According to LAK, tetragonal TlSe (space group I4/mcm) has an a-axis length of 8.402 Å and a c-axis length of 7.261 Å. In the lab, it shows a = 8.02, c = 7 Å (tetragonal, single crystal, X-ray diffraction).
According to PBE0, B2 TiCo has a compression modulus of 150 GPa. Experiment gives it a bulk modulus of 154 GPa.
According to RPA, BeSO4 (space group I-4) (on the r2SCAN structure) has a cohesive energy (E<sub>c</sub>) of 4.59 eV atom⁻¹.
According to r2SCAN+D3, ordered Mg<sub>0.75</sub>Cd<sub>0.25</sub> (space group P6<sub>3</sub>/mmc) has an enthalpy of formation of -0.08 eV atom⁻¹. Measurements on Mg3Cd (P63/mmc) find a formation enthalpy of -22.6 kJ/mol for Mg3Cd (DO19).
At the BLYP level, barium manganese trioxide (BaMnO<sub>3</sub>) (space group P6<sub>3</sub>mc) shows an a-axis length of 5.861 Å and a c-axis length of 4.921 Å. In the lab, BaMnO3 (P63mc) shows a = 5.7, c = 4.816 Å (powder X-ray diffraction).
At the DFT-PBEsol level, dineodymium tritelluride (Nd<sub>2</sub>Te<sub>3</sub>) (space group Pnma) shows an enthalpy of formation of -1.47 eV atom⁻¹. Measurements on Nd2Te3 (phase not stated) find a formation enthalpy of -190 kcal/mol (298 K).
At the vdW-DF-cx level, Sr<sub>4</sub>V<sub>2</sub>O<sub>4</sub>(Se<sub>2</sub>O<sub>5</sub>)(SeO<sub>3</sub>)<sub>4</sub> (space group Fdd2) shows a mean atomic volume of 14.6 Å³ per atom. Experiment gives it a volume of 14.90 Å³/atom (296 K, diffraction).
According to HISS, cobalt triphosphide (CoP<sub>3</sub>) (space group Im-3) (structure relaxed at the r²SCAN level) has a computed smallest direct band-gap energy E<sub>g</sub>,dir of 0.92 eV.
According to AM05, brucite Mg(OH)2 (space group P-3m1) has a C<sub>33</sub> of 51.3 GPa, a C<sub>44</sub> of 22.0 GPa and a C<sub>66</sub> of 55.9 GPa. Experimentally, Mg(OH)2 (P-3m1) has a C33 of 46.3 GPa (brucite, trigonal, single crystal, 300 K, Brillouin scattering) and a C44 of 21.7 GPa (brucite, trigonal, single crystal, 300 K, Brillouin scattering).
According to DFT-PBE, CePt (space group Cmcm) has a net magnetic moment μ of 0.29 μB/atom.
At the revPBE+D3 level, NaOsO3 (space group Pnma) shows a compression modulus of 155 GPa. In the lab, it shows a bulk modulus of 152 GPa (orthorhombic perovskite, synchrotron XRD compression to 41 GPa).
At the DFT (r2SCAN) level, thallium tetrathiophosphate (Tl<sub>3</sub>PS<sub>4</sub>) (space group Pnma) shows an enthalpy of formation of -0.52 eV atom⁻¹.
According to vdW-DF-cx, Na<sub>2</sub>CdGe<sub>2</sub>Se<sub>6</sub> (space group Cc) has an a-axis length of 7.578 Å, a lattice constant b of 13.266 Å, a c-axis length of 12.106 Å and a β of 98.67 deg.
According to r2SCANh, gadolinium orthovanadate (GdVO<sub>4</sub>) (space group I4<sub>1</sub>/amd) has a mean atomic volume of 13.7 Å³ per atom. Experimentally, it has a volume of 13.63 Å³/atom (diffraction).
According to optB86b-vdW, EuGa<sub>2</sub>Se<sub>4</sub> (space group Fddd) has an enthalpy of formation of -1.03 eV atom⁻¹.
According to r2SCANh, kesterite copper zinc tin sulphide has a computed E<sub>gap</sub> of 1.22 eV.
According to HSEsol, InSb<sub>2</sub>Se<sub>4</sub>Br (space group C2/m) has an a-axis length of 20.863 Å, a lattice constant b of 3.974 Å, a c-axis length of 12.003 Å and a β of 119.30 deg. When it is measured, a = 20.772, b = 4.002, c = 11.939 Å (293 K, X-ray diffraction, on the paper's own axes).
According to MS2, monoclinic potassium lutetium double tungstate has a mean atomic volume of 12.8 Å³ per atom. In experiments on it, the volume is 12.85 Å³/atom (293 K, diffraction).
According to r2SCAN+rVV10, dithallium tritelluride (Tl<sub>2</sub>Te<sub>3</sub>) (space group Cc) has a cohesive energy (E<sub>c</sub>) of 2.62 eV atom⁻¹.
At the BLYP level, fluorite cadmium difluoride shows an electronic contribution to the dielectric constant of 2.84. In experiments on it, the electronic permittivity is 2.4 (fluorite, 80 K).
At the QSGW with the vertex level, perovskite potassium metatantalate (structure relaxed at the r²SCAN level) shows a computed smallest direct band-gap energy E<sub>g</sub>,dir of 5.29 eV. Experimentally, KTaO3 (Pm-3m) has a smallest direct gap of 4.15 eV (295 K, spectroscopic ellipsometry).
At the BEEF-vdW level, Fe2P-type Pt<sub>2</sub>Ge shows an enthalpy of formation of -0.34 eV atom⁻¹.
At the DFT (r2SCAN) level, NaI (space group Fm-3m) shows a C<sub>66</sub> of 8.3 GPa.
According to HSEsol, spinel cobalt(II) chromite has an enthalpy of formation of -2.24 eV atom⁻¹. As measured, it has a formation enthalpy of -342.1 kcal/mol (298 K).